- CaNi2As2 (space group P-3m1): DFT-PBEsol resistivity from phonons at 300 K (in the basal plane) 14.30 μΩ cm, resistivity from phonons at 300 K (along c) 33.14 μΩ cm, electron-phonon coupling constant λ 0.359, electrons' mean free path at 300 K 7.412 nm
- CaLa₂Ru (space group P4/mmm): DFT-HSE06 (remark: doubtful) mean Fermi velocity 3.372 10⁵ m/s
- MgSnTe2 (space group R-3m), at 1 GPa: DFT-HSE06 density of states within about 0.2 eV of the Fermi level 0.013 states/eV per atom
- CdAs2O6 (space group P-31m): QSGW calculated band gap 5.65 eV
- Mg₂Cd₂ZnSe₅ (space group Imm2): M06-SX calculated band gap 2.49 eV
- SiGe₃O₈ (space group P-4), -1.2% biaxial strain in the (001) plane: DFT-PBEsol energy relative to the unstrained cell 0.490 meV/atom, mean in-plane stress, positive in tension -0.415 GPa
- CuInSn (space group P4/nmm): DFT-PBEsol elastic Debye temperature 221.3 K
- Ta₃Ni (space group Pm-3n): TM density of states within about 0.2 eV of the Fermi level 0.992 states/eV per atom
- Ba₂STe (space group P4/mmm): DFT-HSE06 volume 38.6 Å³/atom
- W2RhCo (space group I4/mmm): DFT-PBEsol lowest optical phonon at the zone centre (negative if imaginary) 139.5 cm⁻¹, resistivity from phonons at 300 K (in the basal plane) 7.465 μΩ cm, resistivity from phonons at 300 K (along c) 7.856 μΩ cm, electron-phonon coupling constant λ 0.306, electrons' mean free path at 300 K 11.62 nm
- PtAl₅ (space group I4/mcm): HSEsol density of states within about 0.4 eV of the Fermi level 0.192 states/eV per atom
- Ti₂Cu₃Ga (space group P4/mmm), on the lattice of Ti2Ru3Ga: DFT-HSE06 spin polarisation near the Fermi level 21.84 %, largest spin moment on one atom 0.711 μB
- BeZn₃Te₄ (space group I-42m), -2% biaxial strain in the (001) plane: DFT-PBEsol energy relative to the unstrained cell 5.193 meV/atom, mean in-plane stress, positive in tension -1.620 GPa
- Cu₂TeI₅Br (space group P1): r2SCAN+D3(BJ) energy of formation -0.39 eV/atom
- WHfS4 (space group P-6m2), on the lattice of WMoS4: rVV10 (remark: without LO-TO splitting) top optical phonon 412 cm-1
- MgGa₂S₂Te₂ (space group C2): DFT-PBEsol (remark: without LO-TO splitting) top optical phonon 326 cm-1
- TiNbGe₂Si₂ (space group C2): DFT-HSE06 density of states within about 0.2 eV of the Fermi level 0.219 states/eV per atom
- MgHgZn₂Se₄ (space group P3m1): ωB97X calculated band gap 5.54 eV
- LiCa₂AgF₆ (space group R3): DFT-HSE06 calculated band gap 5.24 eV
- La₂YFe₃Si₆ (space group C2/m): PET-OMat-S (machine-learned potential) energy of formation -0.62 eV/atom
- CsRbLi₃I₅ (space group Cm): BEEF-vdW volume 39.9 Å³/atom
- wakefieldite (YVO₄): SCAN+rVV10 energy of formation -3.40 eV/atom
- 1T-HfS₂ (space group P-3m1), +1.5% biaxial strain in the (0001) plane: r2SCAN+D3(BJ) strain normal to the (0001) plane -0.668 %
- 2H-WSe₂, at 0.5 GPa: r2SCAN+D3(BJ) lowest optical phonon at the zone centre (negative if imaginary) 24.28 cm⁻¹, mean lattice thermal conductivity at 300 K 40.72 W/(m K), lattice thermal conductivity across the c axis at 300 K 59.14 W/(m K), lattice thermal conductivity along the c axis at 300 K 3.877 W/(m K), mean lattice thermal conductivity at 300 K with a single isotope of each element 43.96 W/(m K); vs experimental value: WSe2 (P63/mmc) at ambient pressure: thermal conductivity = 2 W/(m K) (along c, bulk), thermal conductivity = 40 W/(m K) (in the basal plane, 295 K, time-domain thermoreflectance), thermal conductivity = 2.45 W/(m K) (along c, 295 K, time-domain thermoreflectance)